Computed values

With DFT-PBEsol, we obtain for tetragonal intermetallic MoAl2 [No. 139] (remark: without LO-TO splitting) a highest-frequency Γ mode without LO–TO splitting of 320 cm⁻¹.

With DFT-PBE, we obtain for GaAl2P2Sb [P3m1] (remark: without LO-TO splitting) a highest-frequency Γ mode without LO–TO splitting of 422 cm⁻¹.

With DFT-PBE, we obtain for hexagonal Tl3ClBr2 [No. 187] ((0001) in-plane biaxial strain of +2.4%, no out-of-plane cell relaxation) (remark: without LO-TO splitting) a highest-frequency Γ mode without LO–TO splitting of 123 cm⁻¹.

With PET-MAD-S 1.6 (machine-learned potential), we obtain for wurtzite InAs [P63mc] (remark: without LO-TO splitting) a highest-frequency Γ mode without LO–TO splitting of 210 cm⁻¹. When InAs (P63mc) is measured, the highest zone-centre phonon is 217.2 cm⁻¹ (nanostructure, 78 K, Raman scattering).

Calculations on orthorhombic barium lead tin oxide BaPbSn2O6 [No. 38] ((001) in-plane biaxial strain of +1%, no out-of-plane cell relaxation) with PET-OMAD-S+D3(BJ) (machine-learned potential) (remark: without LO-TO splitting) yield a highest-frequency Γ mode without LO–TO splitting of 668 cm⁻¹.

Calculations on triclinic scandium indium gallium nitride Sc8InGaN10 [No. 2] with MACE-MPA-0 (machine-learned potential) (remark: without LO-TO splitting) yield a highest-frequency Γ mode without LO–TO splitting of 616 cm⁻¹.

With PET-OMAD-S (machine-learned potential), we obtain for orthorhombic cadmium mercury zinc sulfide CdHgZnS3 [No. 44] (remark: without LO-TO splitting) a highest-frequency Γ mode without LO–TO splitting of 295 cm⁻¹.

With MACE-MPA-0 (machine-learned potential), we obtain for CsRbCl2 [P-3m1] (remark: without LO-TO splitting) a highest-frequency Γ mode without LO–TO splitting of 142 cm⁻¹.

Calculations on TiAlSc2O6 [R32] with MACE-MPA-0 (machine-learned potential) (remark: without LO-TO splitting) yield a highest-frequency Γ mode without LO–TO splitting of 755 cm⁻¹.

With PET-MAD-S 1.6 (machine-learned potential), we obtain for cubic potassium tungsten thallium fluoride K2WTlF6 [No. 225] (remark: without LO-TO splitting) a highest-frequency Γ mode without LO–TO splitting of 507 cm⁻¹.

With DFT-PBEsol, we obtain for tetragonal intermetallic AuZn2 [No. 139] ([110] axis strained uniaxially by +1.5%) (remark: without LO-TO splitting) a highest-frequency Γ mode without LO–TO splitting of 179 cm⁻¹.

With DFT-PBE, we obtain for tetragonal indium gallium aluminum antimonide InGaAl2Sb4 [No. 115] (remark: without LO-TO splitting) a highest-frequency Γ mode without LO–TO splitting of 314 cm⁻¹.

Calculations on tetradymite-type Sb2SeTe2 (uniaxial [11-20] strain of +2.25%, laterally clamped) with PBE+D3(BJ) (remark: without LO-TO splitting) yield a highest-frequency Γ mode without LO–TO splitting of 175 cm⁻¹. Experimentally, unstrained Sb2SeTe2 (rhombohedral tetradymite-type, R-3m) has a highest zone-centre phonon of 168 cm⁻¹ (300 K, polarised micro-Raman).

Calculations on tetragonal intermetallic LaAuAl3 [No. 107] with MACE-MPA-0 (machine-learned potential) (remark: without LO-TO splitting) yield a highest-frequency Γ mode without LO–TO splitting of 329 cm⁻¹.

With MACE-MPA-0 (machine-learned potential), we obtain for tetragonal intermetallic RhCoAl2 [No. 123] (uniaxial [100] strain of +1.5%, laterally clamped) (remark: without LO-TO splitting) a highest-frequency Γ mode without LO–TO splitting of 341 cm⁻¹.

With PET-OMAD-S (machine-learned potential), we obtain for trigonal TaZr2CGe2 [No. 156] (remark: without LO-TO splitting) a highest-frequency Γ mode without LO–TO splitting of 710 cm⁻¹.

With DFT-PBE, we obtain for cubic scandium aluminum germanide Sc3AlGe [No. 221] (remark: without LO-TO splitting) a highest-frequency Γ mode without LO–TO splitting of 374 cm⁻¹.

With DFT-PBEsol, we obtain for a 2D form of boron nitride (remark: without LO-TO splitting) a highest-frequency Γ mode without LO–TO splitting of 1366 cm⁻¹.

Calculations on orthorhombic intermetallic MoAl [No. 65] ([100] axis strained uniaxially by +1.5%) with DFT-r2SCAN (remark: without LO-TO splitting) yield a highest-frequency Γ mode without LO–TO splitting of 364 cm⁻¹.

With PET-MAD-S 1.6 (machine-learned potential), we obtain for MgGa2As2 [R-3m] (remark: without LO-TO splitting) a highest-frequency Γ mode without LO–TO splitting of 279 cm⁻¹.

Calculations on rhombohedral tantalum niobium nitride TaNb6N7 [No. 166] with PET-MAD-S 1.6 (machine-learned potential) (remark: without LO-TO splitting) yield a highest-frequency Γ mode without LO–TO splitting of 535 cm⁻¹.

Calculations on YNiBi [F-43m] (on the lattice of YPtBi) with DFT-PBE (remark: without LO-TO splitting) yield a highest-frequency Γ mode without LO–TO splitting of 137 cm⁻¹.

With PET-OMAD-S (machine-learned potential), we obtain for monoclinic hafnium titanium tantalum silicide HfTiTa2Si8 [No. 6] (remark: without LO-TO splitting) a highest-frequency Γ mode without LO–TO splitting of 446 cm⁻¹.

Calculations on CsCdBr3 [P63/mmc] with DFT-PBE (remark: without LO-TO splitting) yield a highest-frequency Γ mode without LO–TO splitting of 169 cm⁻¹.

Calculations on cubic ordered Sn0.375Si0.625 [No. 215] ([111] axis strained uniaxially by +1.2%) with DFT-PBEsol (remark: without LO-TO splitting) yield a highest-frequency Γ mode without LO–TO splitting of 422 cm⁻¹.

With DFT-PBEsol, we obtain for tetragonal tungsten(VI) sulfide [No. 129] (remark: without LO-TO splitting) a highest-frequency Γ mode without LO–TO splitting of 537 cm⁻¹.

Calculations on LiGaSiO4 [C2/m] (at 8 GPa) with DFT-PBEsol (remark: without LO-TO splitting) yield a highest-frequency Γ mode without LO–TO splitting of 1010 cm⁻¹.

With PET-OMAD-S+D3(BJ) (machine-learned potential), we obtain for rhombohedral indium(II) telluride [No. 160] (constrained to the InSe lattice) (remark: without LO-TO splitting) a highest-frequency Γ mode without LO–TO splitting of 249 cm⁻¹.

Calculations on trigonal InGaPAs [No. 156] (+0.5% isotropic strain within the (11-20) plane) with PET-OMat-S+D3(BJ) (machine-learned potential) (remark: without LO-TO splitting) yield a highest-frequency Γ mode without LO–TO splitting of 335 cm⁻¹.

With DFT-r2SCAN, we obtain for ZrN [P63/mmc] (+1.5% biaxial strain in the (0001) plane) (remark: without LO-TO splitting) a highest-frequency Γ mode without LO–TO splitting of 619 cm⁻¹.

With DFT-PBEsol, we obtain for Ca2NCl [R-3m] (-1% uniaxial strain along [0001]) (remark: without LO-TO splitting) a highest-frequency Γ mode without LO–TO splitting of 430 cm⁻¹.

With MACE-MPA-0 (machine-learned potential), we obtain for Na3As-type trirubidium antimonide ([1-100] axis strained uniaxially by -3%) (remark: without LO-TO splitting) a highest-frequency Γ mode without LO–TO splitting of 90 cm⁻¹.